Computed values

compound  symmetry  case  method  remark  result  expt.
Ti2V3Mn  R-3m  -  HSE12  -  V/N 13.9 Å^3/atom  -
Al3BNP3  Cm  at 2 GPa  PBEsol  -  V/N 15.2 Å^3/atom  -
wolframite-type ScTaO4  P2/c  -1% uniaxial strain along [100]  r2SCAN+D3(BJ)  -  V/N 11.5 Å^3/atom  -
ordered Cd0.25Zn0.75O  P-4m2  -  BLYP  -  computed VBM–CBM gap 0.34 eV  Cd0.25Zn0.75O (alloy, P63mc): band gap 2.46 eV (film, near-band-edge luminescence)
Y3Lu3WO12  R3  -  BEEF-vdW  doubtful  effective mass of electrons 5.10 mₑ  -
LaAt3  Cmcm  -  rev-vdW-DF2  -  V/N 43.4 Å^3/atom  -
MnFe7  Fm-3m  on the lattice of MnNi7  r2SCAN  -  net magnetic moment μ 2.74 μ_B/atom  -
Ba2VO4  I4/mmm  +3% biaxial strain in the (100) plane, other dimensions held  r2SCAN  -  largest on-site spin moment 0.854 μ_B; strain-induced change in total energy 17.12 meV/atom; half-trace of the in-plane stress tensor (compression negative) 5.435 GPa  -